Calculated properties

| Formula | Space group | System | expt. | Method | Result |
|---|---|---|---|---|---|
| monoclinic ZnFe3O2(PO4)2 | C2 | - | - | r²SCAN+U | maximum local moment m_max 3.98 Bohr magnetons; saturation magnetisation μ_0M_s 0.00 T; energy of the lowest non-ferromagnetic order relative to the ferromagnetic state -62 meV per magnetic atom |
| Sc3SiN | Pm-3m | - | - | DFT-PBE | average volume per atom 16 Å³/atom |
| IrS2 | P-3m1 | - | IrS2 (Pnma): cohesive energy 4.77 eV per atom; IrS2 (orthorhombic, Pnma): density 8.43 g/cm³ | DFT-r2SCAN | density ρ 8.04 g/cm^3; energy above the convex hull of competing phases 142 meV atom⁻¹; cohesive energy (E_coh) 4.72 eV per atom; DOS at the Fermi level 0.47 per eV per atom |
| monoclinic As2O3 | C2 | - | - | r²SCAN+rVV10 | total magnetic moment per atom 0.0 μ_B/atom |
| tetragonal LiMnVF6 | P4_2nm | - | - | r²SCAN+U | ΔV/V_0 on Li insertion (V_0 = volume of the Li-free host) -2.5 %; average open-circuit voltage (OCV) for full lithium removal 4.26 V; avg. E_bind of Li in the lattice 4.26 eV per atom; ΔE vs. competing phases (all Li extracted) 33 meV atom⁻¹; energy relative to competing phases after complete removal of lithium 33 meV atom⁻¹ |
| Cs2PdBrF3 | Amm2 | - | - | DFT-HSE06 | calculated lowest direct bandgap 3.33 eV |
| cubic ScWCl6 | Fm-3m | - | - | r²SCANh | calculated lowest direct bandgap 1.98 eV; density ρ 3.11 g/cm^3 |
| tetragonal Tl2TiO2F2 | I4/mmm | - | - | DFT-HSE06 | total magnetic moment per atom 0.0 μ_B/atom |
| trigonal Cs2PtF6 | P-3m1 | - | - | DFT-HSE06 | average volume per atom 20 Å³/atom |
| tetragonal Sm2MgSi2 | P4/mbm | - | - | DFT-r2SCAN | density ρ 5.51 g/cm^3; energy above the convex hull of competing phases -72 meV atom⁻¹; DOS at the Fermi level 0.34 per eV per atom |
| monoclinic NSe2Cl3 | P2_1/c | - | - | r²SCAN+D4 | total magnetic moment per atom 0.0 μ_B/atom |
| RbAuO | I4/mmm | - | - | r²SCAN+rVV10 | rigidity modulus 14 GPa; elastic modulus (E) 36 GPa |
| orthorhombic CuGaSeS | I2_12_12_1 | - | CuGaSeS (I-42d): band gap 2.08 eV (experimental value quoted from Samanta) | DFT-HSE06 | calculated lowest direct bandgap 1.76 eV; density ρ 4.95 g/cm^3; energy above the convex hull of competing phases 9 meV atom⁻¹ |
| tetragonal KFe2P2 | I4/mmm | - | - | r²SCAN+rVV10 | K_0 44 GPa |
| tetragonal LaNiSiH | P4/nmm | - | - | DFT-r2SCAN | total magnetic moment per atom 0.0 μ_B/atom |
| monoclinic BaAu2Se2 | C2/m | - | - | r²SCAN+rVV10 | total magnetic moment per atom 0.0 μ_B/atom |
| tetragonal KAgTe | P4/nmm | - | - | r²SCAN+rVV10 | density ρ 5.11 g/cm^3; energy above the convex hull of competing phases 15 meV atom⁻¹; cohesive energy (E_coh) 2.93 eV per atom |
| orthorhombic Cs2Tl3I5Br2 | Amm2 | - | - | r²SCAN+rVV10 | average volume per atom 44 Å³/atom |
| monoclinic Na2MgMnSe4 | C2/m | - | - | DFT-r2SCAN | E_f -1.1 eV per atom |
| tetragonal Cu2CdHfTe4 | P-42m | - | - | DFT-r2SCAN | average volume per atom 30 Å³/atom |
| Na7Li | P-6m2 | - | - | DFT-r2SCAN | calculated band gap 0.0 eV |
| hexagonal LiF | P6_3/mmc | - | - | r²SCAN+rVV10 | total magnetic moment per atom 0.0 μ_B/atom |
| rhombohedral CoFe2CrO6 | R3 | - | - | r²SCAN+U | energy above the convex hull of competing phases 52 meV atom⁻¹ |
| orthorhombic Li2S3 | Cmcm | - | - | r²SCAN+rVV10 | density ρ 1.74 g/cm^3; cohesive energy (E_coh) 3.29 eV per atom |
| tetragonal AlCrSbO6 | P4_2nm | double counting: following, kelvin: 600 | - | PBEsol+DMFT at 600 K | relative spectral weight of the magnetic ions at the poorer edge of that gap 73 % |
| monoclinic Cs5AuSn4 | Cc | - | - | DFT-HSE06 | calculated lowest direct bandgap 1.40 eV |
| cubic Co8RuS8 | Fm-3m | - | - | DFT-r2SCAN | average volume per atom 14 Å³/atom |
| tetragonal La2CdBi4 | I-4m2 | without spin polarization | - | DFT-r2SCAN | K_0 47 GPa |
| hexagonal TbPtAs | P6_3mc | - | - | DFT-r2SCAN | density ρ 11.71 g/cm^3; energy above the convex hull of competing phases 14 meV atom⁻¹; DOS at the Fermi level 0.21 per eV per atom |
| monoclinic CaWO4 | P2/c | - | - | DFT-HSE06 | calculated lowest direct bandgap 5.13 eV |
| MnFeO3(OH) | Pm | - | - | r²SCAN+U | K_0 182 GPa |
| TlCrO2 | R-3m | - | - | r²SCAN+U | average volume per atom 13 Å³/atom |